Computed values

[DFT-r2SCAN] Cd5S3Se2 [No. 71], (100) surface, d_slab = 7.7 Å: calculated smallest direct gap = 0.591 eV
[DFT-HSE06] Ga2In2BAs5 [No. 160], (11-20) surface, d_slab = 4.0 Å: calculated smallest direct gap = 2.234 eV
[DFT-HSE06] LiBa2AgP2 [P-6m2], (11-20) surface, 8.9 Å film: calculated smallest direct gap = 1.286 eV
[DFT-HSE06] Ga3AlP2Sb2 [R3m], (11-20) surface, 4.1 Å film: calculated smallest direct gap = 2.384 eV
[DFT-PBEsol] LaCaPTe [No. 160], (11-20) surface, d_slab = 6.5 Å: calculated smallest direct gap = 0.559 eV
[DFT-HSE06] SnPbO3 [No. 12], (100) surface, d_slab = 12.5 Å: calculated smallest direct gap = 3.182 eV; vs measured: bulk SnPbO3 (Fd-3m): band gap = 2.8 eV (powder, UV-vis diffuse reflectance)
[HSE06@PBE] Ge2BiSb3Te8 [No. 6]: calculated smallest direct gap = 0.452 eV
[HSEsol+SOC] Y2CBr2 [No. 166]: calculated smallest direct gap = 1.615 eV, hole mass (harmonic mean over directions) = 0.856 m_e
[optB88-vdW] Na3Ca2TaO6 [Fddd], (001) surface, 14.6 Å film: calculated smallest direct gap = 2.664 eV
[HISS] Ca5ZnO6 [C2/m]: calculated smallest direct gap = 6.125 eV
[HSEsol] Mg6SSe5 [C2/m], (010) surface, 11.5 Å film: calculated smallest direct gap = 2.095 eV
[r²SCAN+D3(BJ)-ATM+SOC] stannite-type InZn2CuS4, (100) surface, d_slab = 10.8 Å: calculated smallest direct gap = 1.722 eV
[HSEsol] AgNaF2 [No. 12]: calculated smallest direct gap = 4.987 eV
[DFT-r2SCAN] KClF6 [No. 148]: calculated smallest direct gap = 3.537 eV
[rVV10] CaPS3 [No. 148], free-standing 2D crystal, 3-layer-thick film: calculated smallest direct gap = 2.682 eV
[DFT-HSE06] CsLiCu2Br4 [I222], (010) surface, 12.5 Å film: calculated smallest direct gap = 3.978 eV
[HLE17] LiP [No. 14], (010) surface, d_slab = 4.9 Å: calculated smallest direct gap = 0.236 eV
[DFT-r2SCAN] BaCs2I4 [No. 12]: calculated smallest direct gap = 4.059 eV
[DFT-r2SCAN] SiSn [No. 58], (001) surface, 10.6-Å-thick slab passivated with hydrogen: calculated smallest direct gap = 1.405 eV
[DFT-PBEsol] Y2CS [No. 194], (11-20) surface, d_slab = 7.3 Å: calculated smallest direct gap = 0.889 eV
[DFT-HSE06] AuCs5As2 [No. 166]: calculated smallest direct gap = 1.760 eV, hole mass (harmonic mean over directions) = 0.772 m_e
[DFT-HSE06] In5N3P2 [No. 160], (11-20) surface, d_slab = 3.7 Å: calculated smallest direct gap = 2.265 eV
[DFT-HSE06] AlGa4As4Sb [No. 160]: calculated smallest direct gap = 0.446 eV
[DFT-HSE06] In2TeMoO8 [No. 65], (010) surface, d_slab = 6.9 Å: calculated smallest direct gap = 1.834 eV
[DFT-r2SCAN] beta-BiCsS2: calculated smallest direct gap = 2.100 eV; vs measured: band gap = 1.43 eV (β, CsSbS2 type)
[DFT-r2SCAN] CuFrAs [No. 12], (010) surface, d_slab = 6.2 Å (remark: doubtful: the gap is so narrow that the bands may be crossed or inverted): calculated smallest direct gap = 0.235 eV
[DFT-PBEsol] RuAsSe [No. 4], (100) surface, d_slab = 11.2 Å (remark: doubtful: the gap is so narrow that the bands may be crossed or inverted): calculated smallest direct gap = 0.199 eV
[DFT-HSE06] K2SCl4Br2 [No. 87], (101) surface, d_slab = 17.0 Å: calculated smallest direct gap = 2.699 eV
[DFT-PBEsol] SnCd2O4 [No. 12], (110) surface, d_slab = 12.5 Å: calculated smallest direct gap = 0.829 eV
[DFT-PBEsol] Ca4SrO5 [No. 12]: calculated smallest direct gap = 3.710 eV
[GW (G0W0 from PBEsol)] Pt2HfS6 [No. 148], free-standing 2D crystal, 3-layer-thick film: calculated smallest direct gap = 2.341 eV
[DFT-PBEsol] ZnCd4Te5 [No. 82]: calculated smallest direct gap = 0.738 eV; vs measured: ZnCd4Te5 (alloy, F-43m): band gap = 1.57 eV (300 K, optical transmission cut-on)